- trigonal ordered In0.5Ga0.25Al0.25O (space group P-3m1): MACE-MPA-0 (machine-learned potential) (remark: without LO-TO splitting) highest optical phonon frequency at Γ 585 cm^-1
- Pb3HgS4 (space group R-3m): PET-MAD-S 1.6 (machine-learned potential) (remark: without LO-TO splitting) highest optical phonon frequency at Γ 239 cm^-1
- trigonal AlScYN3 (space group P3m1), (0001) biaxial strain, ε = +1.5%: r2SCAN meta-GGA (remark: without LO-TO splitting) highest optical phonon frequency at Γ 663 cm^-1
- tetragonal ordered Ge0.25Si0.75 (space group P-4m2), (100) biaxial strain, ε = +2%: Tersoff (force field) (remark: without LO-TO splitting) highest optical phonon frequency at Γ 506 cm^-1; vs measured: Ge0.25Si0.75 (diamond-type random alloy, Fd-3m): highest zone-centre phonon 502 cm⁻¹ (film, 300 K, Raman scattering)
- HfSi3C4 (space group P3m1): MACE-MPA-0 (machine-learned potential) (remark: without LO-TO splitting) highest optical phonon frequency at Γ 790 cm^-1
- hexagonal Sc2Ca2CAs2 (space group P-6m2), +3.6% uniaxial strain parallel to [0001]: DFT (PBE) (remark: without LO-TO splitting) highest optical phonon frequency at Γ 378 cm^-1
- SnTe2 (space group Fd-3m): DFT (PBEsol) (remark: without LO-TO splitting) highest optical phonon frequency at Γ 137 cm^-1
- monoclinic Li5In3O4 (space group P2): SevenNet-l3i5 (machine-learned potential) (remark: without LO-TO splitting) highest optical phonon frequency at Γ 749 cm^-1
- antifluorite dilithium telluride: r2SCAN meta-GGA (remark: without LO-TO splitting) highest optical phonon frequency at Γ 302 cm^-1
- LaTaO4 (space group Pmn21): SevenNet-0 (machine-learned potential) (remark: without LO-TO splitting) highest optical phonon frequency at Γ 907 cm^-1; vs measured: LaTaO4 (P21/c): highest zone-centre phonon 832 cm⁻¹ (polycrystal, 97.5% dense, infrared reflectivity fit)
- L10 PdZn (space group P4/mmm), -1.6% uniaxial strain along [001]: DFT (PBEsol) (remark: without LO-TO splitting) highest optical phonon frequency at Γ 216 cm^-1
- CsCl-type AlSc, (001) biaxial strain, ε = -1.5%: r2SCAN meta-GGA (remark: doubtful: differences from other cells or methods may come from unequal k-meshes, smearings or other settings; without LO-TO splitting) highest optical phonon frequency at Γ 303 cm^-1
- KCuTeN2 (space group P-4m2): PET-OMat-S (machine-learned potential) (remark: without LO-TO splitting) highest optical phonon frequency at Γ 333 cm^-1
- tetragonal zirconium orthogermanate (space group P-4m2): rigid-ion Morse (force field) (remark: without LO-TO splitting) highest optical phonon frequency at Γ 1000 cm^-1; vs measured: ZrGeO4 (I41/a): highest zone-centre phonon 802 cm⁻¹ (powder, Raman spectroscopy)
- BeTeO4 (space group I-4): r2SCAN meta-GGA (remark: without LO-TO splitting) highest optical phonon frequency at Γ 845 cm^-1
- BaSe3 (space group P-421m), +0.75% biaxial strain in the (001) plane: PET-OMAD-S (machine-learned potential) (remark: without LO-TO splitting) highest optical phonon frequency at Γ 242 cm^-1